Computed values

At the r2SCAN level, MgHg2Te3 (space group Cmc21) shows a lowest optical phonon frequency at Γ (imaginary shown as negative) of 19.27 cm-1.
At the LDA level, TlCdPCl₆ (space group P312, no. 149) shows a harmonic mean of the directional hole effective masses of 1.171 m_e.
According to PET-OMat-S (machine-learned potential), IrPtNiSi3 (space group R3m) has a volume of 15 Å^3/atom.
At the r2SCAN+D3(BJ) level, Ba₃Lu₄O₉ (space group R3, no. 146) shows a volume of 16 Å^3/atom. In the lab, it shows a volume of 16.24 Å³/atom (diffraction).
According to PET-MAD-S 1.6 (machine-learned potential), Ba₂RuRhPb₂ (space group P4̄m2, no. 115) has a lowest optical phonon frequency at Γ (imaginary shown as negative) of 50.97 cm-1.
At the r2SCAN level, PtCuAl₄ (space group R3̄m, no. 166) shows a phonon resistivity ρph perpendicular to c at room temperature of 6.550 μΩ·cm, a c-axis electron-phonon resistivity at room temperature of 7.973 μΩ·cm, an electron-phonon mass enhancement parameter λ of 0.365 and an electron mean free path at room temperature of 14.26 nm.
According to PBEsol, ZrNi₆Al (space group P4/mmm, no. 123) (-1.5% biaxial strain in the (110) plane) has a lowest optical phonon frequency at Γ (imaginary shown as negative) of 144.5 cm-1.
At the MACE-MPA-0+D3(BJ) (machine-learned potential) level, SrTe₂O₆ (space group R3, no. 146) shows a volume of 15 Å^3/atom.